Simulation summary

DFT (LDA) run on Ge2Al2S5 [P-3m1] finished: lowest zone-center optical phonon frequency (negative if imaginary) = -48.59 cm^-1
DFT-PBEsol run on Ti4HfCN4 [R3m], biaxial ε∥ = -0.75%, (0001) plane finished: volume = 9.8 Å³ per atom
MACE-MPA-0 (machine-learned potential) run on TaP [P63/mmc], at 2.5 GPa finished: lowest zone-center optical phonon frequency (negative if imaginary) = 98.38 cm^-1
rev-vdW-DF2 run on BePbSTe [R3m], -1.2% uniaxial strain along [11-20] finished: average vF = 11.13 10⁵ m/s, E(ε) − E(0) = -0.113 meV atom⁻¹, uniaxial tensile stress (negative in compression) = 0.196 GPa
DFT-HSE06 run on MgY2Te4 [P-6m2] finished: theoretical Eg = 1.73 eV
PET-OMat-S (machine-learned potential) run on HfTiZr2O8 [I-42m], +0.75% uniaxial strain along [001] finished: volume = 11.3 Å³ per atom
DFT-r2SCAN run on body-centered tetragonal tin [I4/mmm], uniaxial [100] strain of -3.6% finished: theoretical Eg = 0.00 eV; vs experiment: unstrained Sn (α): band gap 0.0 eV (300 K, direct)
DFT (LDA) run on ZrAlB4 [Pmmm] finished: N(E) within ~0.2 eV of EF = 0.156 states/eV per atom
DFT-PBEsol run on Sc2AlN3 [R3], fixed In2AlN3 cell (remark: doubtful) finished: electron effective mass = 1.14 m0
PET-OMAD-S (machine-learned potential) run on NbNiGe2Si2 [C2], at 5 GPa finished: volume = 14.0 Å³ per atom
DFT-PBEsol run on InAlSb2 [Cm], biaxial ε∥ = -0.75%, (010) plane finished: lattice constant a = 16.50 Å, cell length b = 4.498 Å, c-axis lattice parameter = 10.59 Å, theoretical density = 5.077 g/cm3, average nearest-neighbor distance ⟨dNN⟩ = 2.696 Å, shortest center-to-vertex distance in the Al coordination polyhedron = 2.637 Å
rSCAN run on VC [Fm-3m], on the lattice of TiC finished: theoretical Eg = 0.00 eV; vs experiment: unstrained VC (NaCl type, Fm-3m): band gap 0 eV (a metal, no gap)
DFT (LDA) run on rocksalt aluminum nitride (remark: without LO-TO splitting) finished: highest-frequency Γ mode without LO–TO splitting = 482 cm^-1; vs experiment: AlN (F-43m): highest zone-centre phonon 646 cm⁻¹ (film, infrared spectroscopic ellipsometry)
LAK run on Nb3AlC2 [P63/mmc] finished: N(E) within ~0.4 eV of EF = 0.258 states/eV per atom
DFT-PBEsol run on Na6AsPO8 [P23], at 2.5 GPa finished: volume = 12.9 Å³ per atom
PBE+D3(BJ) run on 1T-platinum diselenide finished: N(E) within ~0.2 eV of EF = 0.242 states/eV per atom, average vF = 4.664 10⁵ m/s, basal-plane Drude plasma energy ħω_p = 3.090 eV, bare c-axis plasma frequency ωp,c = 2.626 eV, ρ0λ averaged over transport directions = 28.08 10⁻¹⁶ Ω m², in-plane ρλ product = 26.62 10⁻¹⁶ Ω m²; vs experiment: plasma energy 1.09 eV (in the basal plane, 10 K, Drude-Lorentz fit to infrared conductivity), plasma energy 1.09 eV (in the basal plane, at 10 K, from infrared reflectivity, on a single crystal)
HSE06@PBE run on Zr3HfO8 [P-4m2] finished: theoretical smallest direct gap = 6.199 eV
SevenNet-l3i5 (machine-learned potential) run on PdNi3Si4 [Pm] (remark: without LO-TO splitting) finished: highest-frequency Γ mode without LO–TO splitting = 381 cm^-1
DFT-PBEsol run on Cd5Ga3 [R-3m] finished: theoretical density = 8.071 g/cm3, average nearest-neighbor distance ⟨dNN⟩ = 2.943 Å, lattice constant a = 6.288 Å, average distance from the Cd site to its 12 nearest neighbors = 3.044 Å
WC run on La2Cl3Br3 [Pm], strained +5.4% in shear between [010] and [001] finished: reciprocal of the direction-averaged inverse hole effective mass = 0.827 m0
PET-OMat-S+D3(BJ) (machine-learned potential) run on Sb2Se2Te [R-3m], biaxial ε∥ = +1%, (0001) plane (remark: without LO-TO splitting) finished: highest-frequency Γ mode without LO–TO splitting = 174 cm^-1
DFT-PBE run on MgCdCo4O8 [F-43m] finished: volume = 10.3 Å³ per atom
PET-MAD-S 1.6+D3(BJ) (machine-learned potential) run on tetradymite-type Sb2SeTe2 [R-3m], +1.5% uniaxial strain along [11-20] finished: volume = 31.2 Å³ per atom; vs experiment: unstrained Sb2SeTe2 (R-3m): volume 30.32 Å³/atom (302 K, diffraction)
DFT-PBEsol run on HfTiN2 [P4/mmm] finished: elastic constant C13 = 110.7 GPa, elastic constant C33 = 655.8 GPa, elastic constant C44 = 143.6 GPa, Poisson's ratio (Voigt–Reuss–Hill average) = 0.238, polycrystalline longitudinal sound velocity = 7.283 km s⁻¹, shear sound speed (polycrystalline) = 4.268 km s⁻¹
DFT (LDA) run on VFe2Co [P4/mmm], -0.75% uniaxial strain along [100] (remark: doubtful) finished: theoretical Eg = 0.00 eV
DFT-HSE06 run on TiSnO4 [C2] finished: theoretical smallest direct gap = 3.907 eV
DFT-r2SCAN run on WSiC2 [P3m1] finished: N(E) within ~0.4 eV of EF = 0.338 states/eV per atom
r2SCAN+rVV10 run on PdAuAg2 [Pmm2], -3% biaxial strain in the (001) plane, other dimensions held (remark: doubtful: the k-mesh, or the interpolation on it, may be too coarse) finished: N(E) within ~0.2 eV of EF = 0.265 states/eV per atom, average vF = 10.32 10⁵ m/s
DFT-PBEsol run on cubic cesium cadmium bromide finished: volume = 32.9 Å³ per atom; vs experiment: volume 30.28 Å³/atom (diffraction)
DFT (LDA) run on zincblende aluminum antimonide, biaxial ε∥ = +4.5%, (111) plane finished: theoretical Eg = 0.29 eV; vs experiment: unstrained AlSb (sphalerite, F-43m): band gap 1.6 eV (298 K)
Stillinger-Weber (force field) run on Cd5S2Se2Te [I-4m2], uniaxial [001] strain of -3% (remark: without LO-TO splitting) finished: highest-frequency Γ mode without LO–TO splitting = 378 cm^-1
MACE-MPA-0 (machine-learned potential) run on Sn2SeTe [P4/mmm], biaxial ε∥ = +0.75%, (100) plane finished: volume = 30.5 Å³ per atom